First-principles data

| formula | symmetry | case | observed | theory | remark | result |
|---|---|---|---|---|---|---|
| Sn2SbSe4 | Fdd2, orthorhombic | (100) surface, 6.9 Å thick layer | - | rMS-RPBEl | - | work function 5.12 eV |
| BeB2C2 | Pmmn, orthorhombic | neutral C-site vacancy (VC) (site 2 of 3), 40-atom simulation cell, with respect to the elemental phases | - | LDA | doubtful: it includes the strain energy of another functional's geometry | formation energy 4.54 eV |
| indium arsenide | - | Zr at the In position (ZrIn), on 1 of 27 sublattice sites | - | PBEsol | doubtful | substitution energy 0.08 eV |
| stibnite Sb2S3 | Pnma | Mn substituting for Sb (5-fold site), 1 in 16 | - | vdW-DF-cx | doubtful: it includes the strain energy of another functional's geometry | substitution energy 0.05 eV |
| FeLiSi2O6 pyroxene | C2/c, monoclinic | Ge at the Fe position (GeFe), on 1 of 4 sublattice sites | - | PBEsol | not the ground state | net spin moment of the cell 14 μB; largest spin moment on one atom 3.773 μB |
| Cd2K2STe2 | C2/m, monoclinic | - | - | SCAN | doubtful: it includes the strain energy of another functional's geometry | formation energy -0.93 eV/atom |
| AlFeCo2 | Fm-3m, cubic | - | - | PBEsol+DMFT | - | largest lasting moment of a d shell in the paramagnet 2.565 μB; largest instantaneous moment of a d shell 2.777 μB |
| Zn4Cu2La | I4/mmm, tetragonal | - | - | r2SCAN | - | lattice constant a 6.639 Å; lattice constant c 5.124 Å; density 7.758 g/cm³; mean distance to the nearest neighbour 2.598 Å; shortest distance between two atoms 2.541 Å |
| Li2TlAlSe4 | I-4 | neutral Se vacancy, 32-atom cell, from the pure elements | - | SOGGA | doubtful: it includes the strain energy of another functional's geometry | formation energy 1.96 eV |
| zinc silicon nitride | I-42d, tetragonal | Li at the Zn position (LiZn), on 1 of 8 sublattice sites | - | HSE06 | doubtful: it includes the strain energy of another functional's geometry | substitution energy 1.57 eV |
| Ni3Pt4Mo | C2/m, monoclinic | Co at the Ni position (CoNi) (next to 4 Mo and 8 Pt), on 1 of 12 sublattice sites | - | r2SCAN+rVV10 | - | density of states within about 0.4 eV of the Fermi level 1.007 states/eV per atom; spin polarisation near the Fermi level -32.39 %; largest spin moment on one atom 1.902 μB |
| Co2CrW | P4/mmm, tetragonal | neutral C interstitial defect (C(i)), 32-atom simulation cell, with respect to the elemental phases | - | PBEsol | - | formation energy -0.20 eV |
| AlGa2InS6 | C2/c, monoclinic | neutral S-site vacancy (VS) (next to 1 Al, 1 Ga and 1 In), cell size N_atoms = 40 | - | HSE06 | - | calculated widest gap near the Fermi level 1.974 eV; calculated gap between filled and empty levels 1.974 eV |
| GaCrAg2F8 | Cmmm, orthorhombic | neutral F-site vacancy (VF) (next to 1 Cr), cell size N_atoms = 24 | - | r2SCAN | doubtful: a label or description may not fit the structure that was computed | mean outward shift of the defect site's first shell of neighbours 0.070 Å |
| PbThI6 | P-31c, trigonal | S at the I position (SI), on 1 of 24 sublattice sites | - | SevenNet-0 (machine-learned potential) | - | substitution energy 0.70 eV |
| copper(I) tetracyanoborate | P-43m, cubic | - | - | HSE06 | - | calculated widest gap near the Fermi level 4.815 eV; calculated gap between filled and empty levels 4.815 eV |
| Al3InSb4 | I-42m, tetragonal | - | - | CAM-B3LYP | - | calculated widest gap near the Fermi level 3.946 eV; calculated gap between filled and empty levels 3.946 eV |
| NbTi3C2N2 | R3m, rhombohedral | Si at the C position (SiC) (next to 6 Ti), on 1 of 8 sublattice sites | - | PBEsol | - | density of states within about 0.4 eV of the Fermi level 0.373 states/eV per atom |
| Ru2ZrSi2 | I4/mmm, tetragonal | - | - | HISS | - | volume 15.2 Å³/atom |
| NiCo2Ru | P-6m2, hexagonal | (11-20) surface, 3.8 Å thick layer | - | r2SCAN | - | magnetic moment 1.62 μB/atom |
| Cd3MgSe2Te2 | Cm, monoclinic | - | - | r2SCAN | - | bulk modulus 45 GPa |
| MoBe12 | I4/mmm, tetragonal | neutral Be-site vacancy (VBe) (14-fold site), cell size N_atoms = 52 | - | HISS | - | density of states within about 0.4 eV of the Fermi level 0.116 states/eV per atom |
| Pd7Co | Fm-3m, cubic | Ag at the Pd position (AgPd) (next to 2 Co and 10 Pd), on 1 of 28 sublattice sites | - | r2SCAN | - | lattice constant a 7.779 Å; mean distance from the doped site to its 12 nearest neighbours 2.768 Å; change in volume per atom 0.446 % |
| tin(II) iodide | C2/m, monoclinic | Te at the I position (TeI) (site 2 of 3), on 1 of 18 sublattice sites | - | rVV10 | - | lattice constant a 14.31 Å; lattice constant b 4.493 Å; lattice constant c 10.85 Å; mean distance from the doped site to its 2 nearest neighbours 3.069 Å; change in volume per atom -1.867 % |
| NbRb3Se3Te | R3m, rhombohedral | neutral Nb antisite on the Te site (NbTe), cell size N_atoms = 32 | - | r2SCAN | - | net spin moment of the cell 5 μB; largest spin moment on one atom 2.778 μB |
| copper metasilicate | Pmma, orthorhombic | C at the O position (CO) (2-fold site), on 1 of 24 sublattice sites | - | TM | not the ground state; doubtful: the moment doesn't fit the electron count, so bands are partly filled on this k-mesh | net spin moment of the cell 8.49 μB; largest spin moment on one atom 0.724 μB |
| β-tellurium trioxide | - | Pd at the Te position (PdTe), on 1 of 8 sublattice sites | undoped TeO3 (VF3-type rhombohedral (phase I, beta-TeO3), R-3c): band gap = 3.25 eV (powder) | PBEsol | - | calculated widest gap near the Fermi level 0.803 eV; calculated gap between filled and empty levels 0.000 eV |
| CrTi8WC10 | C2/m, monoclinic | neutral Cr antisite on the Ti site (CrTi) (site 3 of 4), cell size N_atoms = 40 | - | r2SCAN+rVV10 | - | density of states within about 0.4 eV of the Fermi level 0.249 states/eV per atom; spin polarisation near the Fermi level 19.09 %; net spin moment of the cell 6.478 μB; largest spin moment on one atom 2.124 μB |
| CsLiFeS2 | Cmme | Br substituting for S, 1 in 12 | - | PBEsol | - | net spin moment of the cell 23 μB; largest spin moment on one atom 3.144 μB |
| B20 cobalt monosilicide | P2_13, cubic | - | - | PET-OMat-S (machine-learned potential) | - | volume 10.9 Å³/atom |
| Zn2Au2LaBa | P-3m1, trigonal | - | - | r2SCAN | doubtful: the k-mesh, or the interpolation on it, may be too coarse | lattice constant a 4.634 Å; lattice constant c 8.277 Å |
| Ca5InGa2 | Fmmm | neutral In-on-Ca antisite (14-fold site), 32-atom cell | - | r2SCAN | - | mean outward shift of the defect site's first shell of neighbours -0.056 Å; largest shift of a host atom 0.172 Å |